DFT-PBEsol gives Cr$_{2}$Se$_{3}$ (No. 148) (+1.5% uniaxial strain along [0001]) a volume of 18.5 A^3/atom. Experimentally, unstrained Cr2Se3 (R-3) has a volume of 19.49 Å³/atom (diffraction).

DFT-PBEsol gives cubic CaTiO$_{3}$ an arithmetic mean of the Voigt and Reuss shear moduli of 110.8 GPa, an E$_{VRH}$ of 278.1 GPa, a c$_{11}$ of 366.3 GPa, a c$_{12}$ of 100.8 GPa and a c$_{44}$ of 98.21 GPa. Experimentally, CaTiO3 (perovskite, Pnma) has a shear modulus of 104 GPa (isotropic aggregate).

DFT-PBE predicts that SrNi$_{2}$In$_{3}$ (No. 191) has a volume of 21.2 A^3/atom.

MACE-MPA-0 (machine-learned potential) gives HfNbGe$_{2}$O$_{8}$ (No. 119) a c$_{44}$ of 70.48 GPa, a ν$_{VRH}$ of 0.326, an aggregate compressional wave velocity V$_{P}$ of 6.868 km s⁻¹, a polycrystalline transverse sound velocity of 3.493 km s⁻¹ and a Debye temperature from elastic constants of 513.3 K.

DFT-r2SCAN gives K$_{5}$NaS$_{3}$ (No. 189) a calculated energy gap of 1.89 eV.

DFT-r2SCAN gives CrGeO$_{3}$ (No. 148) a crystallographic density D$_{x}$ of 4.522 g cm⁻³, a mean nearest-neighbour distance of 1.841 Å, a unit-cell parameter a of 4.938 Å, a cell parameter along the c axis of 18.01 Å and a mean distance between the chromium site and the 6 closest atoms of 1.970 Å.

DFT-PBE gives SnGeO$_{4}$ (No. 13) (+1% biaxial strain in the (001) plane) (remark: doubtful) a directionally averaged hole effective mass (harmonic mean) of 3.958 m_0.

PBE+D3(BJ) gives NbMoS$_{3}$Se (No. 156) (-1% uniaxial strain along [1-100]) a calculated energy gap of 0.00 eV.